Computed values

ZnS (P6₃mc) ((112̄0) in-plane biaxial strain of -0.8%) was studied in GLLB-SC, where its calculated band gap equals 3.78 eV. When unstrained ZnS (β (cubic)) is measured, the band gap is 3.6 eV (direct).
Within r2SCAN, PbSbO3 (Fm-3m) is found to have a calculated band gap of 0.22 eV.
Mo₄S₅Se₃ (P3m1) ((0001) in-plane biaxial strain of -1%) was studied in HSE06@PBE, where its calculated band gap equals 0.87 eV.
Within PBEsol, Zr2Ti2NbN5 (Immm) (+3% biaxial strain in the (100) plane) is found to have a calculated band gap of 0.00 eV.
CsSb2Se4 (P-1) (+3% biaxial strain in the (001) plane, other dimensions held) was studied in r2SCAN, where its calculated band gap equals 1.17 eV.
Within RPBE, CdZnSSe (P3m1) (+3.38% shear strain between [0001] and [11-20]) is found to have a calculated band gap of 0.67 eV. As measured, Cd0.5Zn0.5S0.5Se0.5 (wurtzite, P63mc) has a band gap of 2.43 eV (film, 300 K, optical transmission).
Within HSE06@PBE, Sr2HfPbO6 (P4/mmm) is found to have a calculated band gap of 3.13 eV.
Within PBE, ReB₄ (Immm) ((010) in-plane biaxial strain of +2.25%) is found to have a calculated band gap of 0.00 eV.